At the r2SCAN+rVV10 level, RhGe₂ (No. 58) (remark: doubtful: it includes the strain energy of another functional's geometry) shows a formation energy of -0.29 eV per atom.
At the HSE06 level, Ga₂AlN₂P (No. 44) ((100) biaxial strain, ε = +1%) shows a volume of 13.9 Å³ per atom.
According to r2SCAN, YLaInSn (F-43m) has a formation energy of -0.65 eV per atom.
At the PBEsol level, Co₂Cu₅Ni (No. 10) shows a density of 9.379 g/cm³, a mean distance to the nearest neighbour of 2.475 Å, a lattice constant a of 4.294 Å, a lattice constant b of 2.478 Å, a lattice constant c of 8.350 Å and a β of the conventional cell of 99.97 °.
At the PBEsol level, Ba₃HgN₂O (No. 123) shows a bulk modulus of 62 GPa.
At the PBEsol level, IrSi₂ (No. 58) shows a density of states within about 0.2 eV of the Fermi level of 0.330 states/eV per atom, a shear modulus (Hill average) of 86.50 GPa, a Young's modulus (Hill average) of 224.5 GPa, a Poisson's ratio (Hill average) of 0.297, a longitudinal speed of sound in a polycrystal of 5.791 km/s and a transverse speed of sound in a polycrystal of 3.109 km/s.
According to HSE06, In2B2N2SbAs (Cm) has a density of states within about 0.2 eV of the Fermi level of 0.056 states/eV per atom.
According to PBEsol, MgCd₂ZnO₄ (No. 38) has a transverse speed of sound in a polycrystal of 2.166 km/s and an elastic Debye temperature of 304.0 K.
At the HSE06 level, AgVF₆ (No. 12) (under uniaxial strain of -1% in the [010] direction) shows a computed smallest direct gap of 2.109 eV.
At the PBEsol level, ScAlN₂ (No. 156) (under uniaxial strain of -0.75% in the [112̄0] direction) shows an energy relative to the unstrained cell of 0.383 meV/atom and a uniaxial stress, positive in tension of -1.287 GPa.
According to r2SCAN, PbN₃Cl (No. 11) has a volume of 17.2 Å³ per atom.
According to r2SCAN, platinum monosulfide (No. 84) (under uniaxial strain of -4.5% in the [110] direction) has a volume of 16.9 Å³ per atom. Experimentally, unstrained PtS (P42/mmc) has a volume of 18.36 Å³/atom (diffraction).
At the GW (G0W0 from r2SCAN) level, GaIn₄P₂As₃ (No. 44) shows a computed smallest direct gap of 0.802 eV.
At the HSE06 level, Hg₃ZnSe₃Te (No. 160) shows a formation energy of -0.41 eV per atom.
At the PBEsol level, CaBeSbH (No. 156) shows a hole mass (harmonic mean over directions) of 0.477 m_e, a shear modulus (Hill average) of 43.68 GPa, a Young's modulus (Hill average) of 104.2 GPa, an elastic constant C11 of 139.2 GPa and an elastic constant C12 of 32.91 GPa.
At the MACE-MPA-0 (machine-learned potential) level, Ba₂Sr₂InGa₃Al₄ (No. 107) (+4.5% shear deformation between [110] and [001]) shows an energy relative to the unstrained cell of 3.562 meV/atom and a shear stress of 0.893 GPa.
According to PBEsol, GaAlSTe₂ (No. 9) has a bulk modulus of 25 GPa.
According to r2SCAN, CdZn₄O₅ (No. 119) (remark: without LO-TO splitting) has a highest zone-center phonon of 545 cm⁻¹.
At the HSE06 level, Hf₃S₂Se₂Te₂ (No. 156) (remark: doubtful: it includes the strain energy of another functional's geometry) shows a formation energy of -1.41 eV per atom.
According to SOGGA11-X, molybdenum(IV) oxide (No. 160) has a computed smallest direct gap of 3.955 eV.
At the r2SCAN level, In₆GaAs₃Sb₄ (No. 8) (remark: without LO-TO splitting) shows a highest zone-center phonon of 228 cm⁻¹.
At the PBEsol+SOC level, AgNi₂VS₄ (No. 111) shows a magnetic moment of 0.20 μB per atom.
At the MACE-MPA-0 (machine-learned potential) level, LaRhAsO (No. 129) shows a volume of 18.0 Å³ per atom.
At the PBEsol level, CoTe₅ (No. 10) (pressurized to 2 GPa) shows a lowest optical phonon at the zone centre (negative if imaginary) of -58.19 cm⁻¹.